Computed values

Task: estimate the HSE06 result for Y3ScAs3S (No. 38).
Answer: density of states within about 0.4 eV of the Fermi level 0.206 states/eV per atom, highest zone-centre vibration of the computed cell 273.4 cm⁻¹ and energy of mixing from Sc4As3S and Y4As3S in the Cmmm structure 24.38 meV/atom

Task: estimate the GGA-PBEsol result for Y4Bi3Sb (No. 65).
Answer: lowest optical phonon at the zone centre (negative if imaginary) 51.74 cm⁻¹

Q: What does HSE06 give for Be2ZnCdTe4 (Pc)?
A: The volume is 27 Å³ per atom.

Q: What does r²SCAN give for Ag2SnH6 (No. 225)?
A: The density of states within about 0.2 eV of the Fermi level is 0.041 states/eV per atom.

Task: estimate the r2SCAN+D3(BJ) result for NbTe2 (R3m).
Answer: density of states within about 0.2 eV of the Fermi level 0.930 states/eV per atom and mean Fermi velocity 2.609 10⁵ m/s

Q: What does vdW-DF3-opt1 give for ordered In0.5Ga0.5S0.5Se0.5 (No. 160) (remark: without LO-TO splitting)?
A: The top optical phonon is 298 cm⁻¹.

Task: estimate the PET-MAD-S 1.6 (machine-learned potential) result for InY2Ag (No. 123).
Answer: energy of formation -0.5 eV per atom

Q: What does SevenNet-0 (machine-learned potential) give for Sn2PbSi5 (P-42m)?
A: The volume is 27 Å³ per atom.

In the lab, unstrained ZnGeP2 (I-42d) shows a volume of 20.05 Å³/atom (diffraction).
Q: What does r²SCAN give for chalcopyrite ZnGeP2 (No. 122) ((110) in-plane biaxial strain of +1%)?
A: The volume is 20 Å³ per atom.

Q: What does r²SCAN give for BaMg2AgSi (I4mm)?
A: The resistivity from phonons at 300 K (in the basal plane) is 23.88 μΩ cm, the resistivity from phonons at 300 K (along c) is 20.92 μΩ cm, the electron-phonon coupling constant λ is 0.294 and the electrons' mean free path at 300 K is 8.888 nm.

Task: estimate the SevenNet-0 (machine-learned potential) result for Ti2IrAl3 (No. 166).
Answer: energy of formation -0.7 eV per atom

In the lab, unstrained Cu2GeS3 (Cc) shows a band gap of 1.65 eV (powder, 295 K, quantum-efficiency edge).
Q: What does M06-SX give for monoclinic Cu2GeS3 ((010) in-plane biaxial strain of +1%)?
A: The calculated smallest direct gap is 1.481 eV.

Q: What does optB88-vdW give for Sn2Pb3Se2Te3 (No. 160) ([1-100] axis strained uniaxially by -1.6%)?
A: The calculated band gap is 0.2 eV.

Task: estimate the GGA-PBEsol result for ordered ZnSe0.2Te0.8 (No. 166).
Answer: elastic constant C44 28.52 GPa, Poisson's ratio (Hill average) 0.338, longitudinal speed of sound in a polycrystal 3.777 km/s, transverse speed of sound in a polycrystal 1.869 km/s and elastic Debye temperature 223.8 K

Task: estimate the r²SCAN result for ZrNi4Ag (No. 216) ((001) in-plane biaxial strain of +2.4%).
Answer: resistivity from phonons at 300 K (in the basal plane) 13.93 μΩ cm, resistivity from phonons at 300 K (along c) 12.77 μΩ cm, electron-phonon coupling constant λ 0.144 and electrons' mean free path at 300 K 9.687 nm

Q: What does HSE06 give for CaSnN2 (I-42d) (remark: without LO-TO splitting)?
A: The top optical phonon is 686 cm⁻¹.

Task: estimate the HSE06 result for In2Ga2N3As (P3m1).
Answer: calculated band gap 0.0 eV

Q: What does HSE06 give for La2Pd2ZnHgGa4 (C222)?
A: The density of states within about 0.4 eV of the Fermi level is 0.479 states/eV per atom and the highest zone-centre vibration of the computed cell is 219.8 cm⁻¹.

Task: estimate the LDA result for CsClF2 (No. 58) (remark: doubtful).
Answer: mean electron mass 2.84 electron masses

Task: estimate the SevenNet-0 (machine-learned potential) result for MgSi2 (No. 166).
Answer: energy of formation 0.1 eV per atom

Task: estimate the GGA-PBEsol result for BiAlO3 (No. 99) (at 20 gigapascals).
Answer: lowest optical phonon at the zone centre (negative if imaginary) -58.68 cm⁻¹

Q: What does r²SCAN give for MgSiSe3 (No. 148)?
A: The lowest optical phonon at the zone centre (negative if imaginary) is 106.7 cm⁻¹, the mean electronic relative permittivity is 8.543 and the long-wavelength refractive index (mean over directions) is 2.923.

Task: estimate the LDA result for CsLiZrF6 (No. 149).
Answer: volume 17 Å³ per atom

Q: What does LDA give for TiSi4C5 (No. 44) (remark: doubtful: it includes the strain energy of another functional's geometry)?
A: The energy of formation is -0.2 eV per atom.